formula & symmetry & case & measured & theory & remark & result \\
\hline
Ni-Cu-Al compound NiCuAl$_{2}$ & P4/mmm, tetragonal & biaxial ε$_{∥}$ = +2%, (001) plane & - & MACE-MPA-0 (machine-learned potential) & - & atomic volume 12.6 Å³/atom \\
Zr$_{3}$VCN$_{3}$ & Amm2, orthorhombic & - & - & WC & - & net magnetic moment μ 0.08 μB per atom \\
ordered AlP$_{0.25}$As$_{0.75}$ & Amm2, orthorhombic & - & - & PBEsol+SOC & - & hole effective mass m$_{h}$* harmonically averaged over directions 0.237 m0 \\
lead zirconium oxide PbZrO$_{3}$ & Amm2, orthorhombic & biaxial ε$_{∥}$ = -1.2%, (001) plane & unstrained PbZrO3 (Amm2): volume 14.36 Å³/atom (diffraction) & PET-MAD-S 1.6 (machine-learned potential) & - & atomic volume 14.4 Å³/atom \\
NbWCN & P3m1, trigonal & biaxial ε$_{∥}$ = +1.5%, (0001) plane & - & LDA & - & density of electronic states g(E) within roughly 0.2 eV on either side of the Fermi level 0.167 states/eV per atom; average v$_{F}$ 3.176 10⁵ m/s \\
scandium indium gallium nitride ScInGaN$_{3}$ & Cm, monoclinic & - & - & LDA & - & m$_{e}$* 0.19 m0 \\
SnBi2Te4 & - & sheet & - & PBEsol & - & average nearest-neighbor distance ⟨d$_{NN}$⟩ 3.080 Å; thickness excluding van der Waals radii 11.17 Å; length of lattice vector a 4.373 Å; mean Sn-site bond distance (CN = 6) 3.130 Å \\
tungsten manganese boride W$_{3}$Mn$_{3}$B$_{4}$ & Amm2, orthorhombic & [001] axis strained uniaxially by +3% & - & MACE-MPA-0 (machine-learned potential) & - & total energy per atom referenced to zero strain 7.790 meV/atom; tension-positive uniaxial stress 8.217 GPa \\
alpha-WO$_{3}$ & P4/ncc, tetragonal & - & - & WC & doubtful & hole effective mass m$_{h}$* harmonically averaged over directions 1.737 m0 \\
BiScO3 & P4mm & at 5 GPa & BiScO3 (C2) at ambient pressure: volume 13.73 Å³/atom (diffraction) & SevenNet-0 (machine-learned potential) & - & atomic volume 13.9 Å³/atom \\
scandium aluminum bismuth oxide Sc$_{2}$AlBiO$_{6}$ & R3, rhombohedral & R3 atomic arrangement with 38% mixed pairs & - & PBEsol & - & calculated band-gap energy 2.55 eV \\
LuIn2GaO6 & R3 & - & - & r2SCANh & - & calculated minimum vertical band gap 4.025 eV \\
TaMoSe$_{3}$Te & P3m1, trigonal & - & - & PBE & - & density of electronic states g(E) within roughly 0.2 eV on either side of the Fermi level 0.629 states/eV per atom \\
hafnium vanadium chromium nitride Hf$_{4}$VCr$_{2}$N$_{7}$ & C2/m, monoclinic & - & - & MACE-MPA-0 (machine-learned potential) & - & shear modulus (VRH average) 99.80 GPa; VRH Young's modulus 260.2 GPa; Hill-averaged Poisson ratio 0.304; aggregate compressional wave velocity V$_{P}$ 5.705 km s⁻¹; v$_{t}$ (polycrystal) 3.029 km s⁻¹; Debye temperature (elastic) 459.6 K \\
ordered Cd$_{0.75}$Mg$_{0.25}$S$_{0.375}$Se$_{0.625}$ & R3m, rhombohedral & - & - & PET-OMAD-S (machine-learned potential) & - & softest optical mode frequency at q = 0 (negative if unstable) 29.67 cm^-1 \\
Ag$_{3}$Bi$_{2}$SbO$_{6}$ & P$\bar{3}$m1, trigonal & - & - & PBE & - & atomic volume 15.6 Å³/atom \\
Rb-Au compound RbAu & Pm$\bar{3}$m, cubic & - & volume 34.41 Å³/atom (293 K, diffraction) & PET-OMAD-S (machine-learned potential) & - & atomic volume 32.8 Å³/atom \\
InGaTe2 & I222 & +1% biaxial strain in the (100) plane & - & WC & - & atomic volume 29.7 Å³/atom \\
manganese gallium germanide MnGaGe & P4/nmm, tetragonal & - & - & PBE & doubtful & spin polarization near the Fermi level -26.47 % \\
marcasite FeTe$_{2}$ & Pnnm, orthorhombic & - & - & PBEsol & - & softest optical mode frequency at q = 0 (negative if unstable) 114.3 cm^-1 \\
SrCoSeO$_{2}$ & P4/mmm, tetragonal & - & - & PBEsol & - & max. atomic spin moment m$_{s}$ 1.974 Bohr magnetons \\
Sc$_{2}$Bi$_{2}$As$_{3}$Br$_{3}$ & C2/m, monoclinic & - & - & WC & doubtful: it includes the strain energy of another functional's geometry & E$_{f}$ -0.87 eV/atom \\
ordered In$_{0.5}$Ga$_{0.5}$N & R3m, rhombohedral & biaxial ε$_{∥}$ = +2.25%, (0001) plane & - & GFN1-xTB (tight binding) & - & atomic volume 15.4 Å³/atom \\
rock-salt YN & Fm-3m & - & - & PBE & - & B$_{0}$ 159 GPa \\